First-principles data

According to PBEsol, NbScB<sub>4</sub> (space group P6/mmm, #191) has an atomic volume of 9.3 Å³/atom.
At the r²SCAN level, SnZrTe (space group P4/nmm, #129) shows a formation energy from the elements of -0.78 eV per atom.
According to r2SCAN+rVV10, CaCs<sub>2</sub>H<sub>4</sub> (space group I4/mmm, #139) has a mass per unit volume of 3.24 g/cc, an energy relative to competing phases of -3 meV atom⁻¹ and a crystal binding energy relative to isolated atoms of 2.35 eV per atom.
According to PBEsol, IrMo<sub>6</sub>Si (space group Pm-3, #200) (compare: mixture) has a PBEsol equilibrium volume of 14.75 Å³/atom and an E<sub>f</sub> (PBEsol) of -0.245 eV per atom.
According to r2SCAN+rVV10, Al2TeS4 (space group I4/m) has a net spin moment of 0.00 μB/atom.
At the phonons alone in r2SCAN, at 300 K level, Sn<sub>2</sub>Pd<sub>3</sub>Na (space group P6mm, #183) shows a r2SCAN electron mean free path at 300 K of 6.2 nm.
At the DD-r2SCANH with spin-orbit coupling level, Cu<sub>2</sub>CsBr<sub>3</sub> (space group Cmcm, #63) shows a DD-r²SCANH E<sub>g</sub>(min. direct) − E<sub>g</sub>(fundamental) of 0.00 eV.
According to r2SCAN+rVV10, PbBI<sub>5</sub> (space group I-4, #82) has an electron band mass of 0.58 mₑ.
According to r²SCAN, In<sub>2</sub>Ba (space group Imma, #74) has a ρ(300 K) of 45.2 μΩ cm.
According to r²SCAN, Cu<sub>3</sub>S<sub>2</sub> (space group P-42<sub>1</sub>m, #113) has a net spin moment of 0.13 μB/atom.
According to r2SCAN+rVV10, BeCN<sub>2</sub> (space group Cc, #9) has an atomic volume of 8.9 Å³/atom.
According to phonons alone in PBEsol, at 300 K, MgRh2Sn (space group Fm-3m) has a 300 K mean free path of conduction electrons of 31.3 nm.
According to r²SCAN, Al<sub>2</sub>CuNiSi<sub>2</sub> (space group I-42d, #122) has a net spin moment of 0.00 μB/atom.
At the PBEsol level, AuPtNa<sub>4</sub> (space group I422, #97) (wavelength: 633, thickness: 10) shows a chroma in the L*a*b* color space of 9, a solar-weighted absorptance of a planar surface of 39 %, a T<sub>vis</sub> (daylight, 10 nm thick film) of 59 %, a width of the energy window where the principal components of Re ε differ in sign of 0.00 eV and an absolute reflectance anisotropy between polarizations at 633 nm of 43 points.
According to r²SCAN, YCu (space group Pm-3m) has a width of the energy window where the principal components of Re ε differ in sign of 0.00 eV, a chroma in the L*a*b* color space of 7, a perceptual lightness L* of 68, a CIELAB red–green component of 5, a b* of 5 and a lowest plasma energy E<sub>p</sub> over electric-field directions of 5.35 eV.
At the r2SCAN+rVV10 level, Al<sub>4</sub>Te<sub>3</sub>SBr<sub>4</sub> (space group P1, #1) shows a mass per unit volume of 3.68 g/cc, an energy relative to competing phases of 31 meV atom⁻¹ and a crystal binding energy relative to isolated atoms of 3.56 eV per atom.
At the r²SCAN level, Cd<sub>2</sub>Pd (space group Pnma, #62) (wavelength: 747, thickness: 10) shows a b* of 20, a chroma in the L*a*b* color space of 20, a solar-weighted absorptance of a planar surface of 24 %, a T<sub>vis</sub> (daylight, 10 nm thick film) of 41 %, a width of the energy window where the principal components of Re ε differ in sign of 0.00 eV and an absolute reflectance anisotropy between polarizations at 747 nm of 10 points.
At the r2SCAN+rVV10 level, AlOs<sub>2</sub>Si<sub>2</sub> (space group P-3m1, #164) shows an atomic volume of 14.5 Å³/atom.
According to r²SCAN, Co2VSn (space group Fm-3m) has an atomic volume of 13.3 Å³/atom. Experimentally, it has a volume of 13.46 Å³/atom (diffraction).
According to r²SCAN, LiLaF4 (space group I41/a) has a net spin moment of 0.00 μB/atom.
According to r²SCAN, Tl<sub>2</sub>Pd<sub>3</sub>Sr (space group P6mm, #183) has a smallest principal value of the phonon-limited resistivity tensor at 300 K of 3.88 μΩ cm, an electrical resistivity anisotropy ratio (max/min) of 7.65, a r2SCAN electron-phonon resistivity at 77 K in the Ziman approximation of 1.98 μΩ cm, a r2SCAN relative temperature coefficient of the electron-phonon resistivity, d(ln ρ)/dT, at 300 K of 0.34 % per K, a Drude relaxation time at 300 K (r2SCAN) of 23.2 fs and a r2SCAN plasma frequency of 4.78 eV.
At the r2SCAN+rVV10 level, BiCaLi (space group Pnma, #62) shows a frequency of the softest optical mode at the Brillouin-zone center of 50 cm⁻¹ and a frequency of the highest optical mode at the Γ point (LO–TO splitting included) of 352 cm⁻¹.
According to DD-r2SCANH with spin-orbit coupling, NbKSe<sub>2</sub> (space group P6<sub>3</sub>mc, #186) has a calculated bandgap energy of 1.23 eV.
At the r²SCAN level, Li<sub>2</sub>BAsO<sub>4</sub> (space group Cc, #9) shows a mass per unit volume of 2.42 g/cc and a crystal binding energy relative to isolated atoms of 5.06 eV per atom.
According to HSE06, TiNa<sub>2</sub>O<sub>2</sub>S (space group C2/c, #15) (remark: without LO-TO splitting) has a highest phonon wavenumber at q = 0 (without LO–TO splitting) of 718 cm⁻¹.
At the PBEsol, from the Fermi surface level, Pb<sub>3</sub>ZnAg<sub>2</sub>Ca<sub>3</sub> (space group P-6m2, #187) shows a ⟨ω<sub>p</sub>⟩ of 4.22 eV.
At the Boltzmann equation in PET-MAD, on a structure that the potential relaxed and DFT didn't level, NaTaB<sub>2</sub>O<sub>6</sub> (space group R-3, #148) (temperature: 300) shows a wave-like tunneling fraction of κ<sub>L</sub> at 300 K from the Boltzmann transport equation with a machine learning potential of 4 %, a four-phonon scattering fraction for heat-carrying phonons at 300 K (BTE, MLIP) of 10 % and a Λ at κ<sub>cum</sub>/κ<sub>L</sub> = 0.5 (MLP-based phonon BTE, 300 K) of 25.5 nm.
At the r2SCAN with independent particles and HSE06's gap level, Rb2Na2ZnP2 (space group R-3m) (gap: HSE06, wavelength: 589, thickness: 500) shows a high-frequency dielectric constant ε<sub>∞</sub> in the independent-particle approximation of 5.13.
According to LDA, AlKSiS<sub>4</sub> (space group I-4, #82) has a maximum thickness-shear mode (TSM) coupling k² of 6.2 %, a maximum effective transverse piezoelectric coefficient e<sub>31</sub>,f of 0.38 C/m² and a largest ratio of the squared effective piezoelectric coefficient e<sub>31</sub>,f to the absolute permittivity of 2.3 GPa.
At the r²SCAN level, delafossite AgRhO2 (space group R-3m) shows an atomic volume of 12.8 Å³/atom.
According to r2SCAN+rVV10, TaOICl (space group C2/m, #12) has an atomic volume of 23.9 Å³/atom.
According to a switching path (energies and Berry phases in r2SCAN), LiAlSi2O6 (space group P21) has a theoretical polarization switching field of 88.9 MV/cm.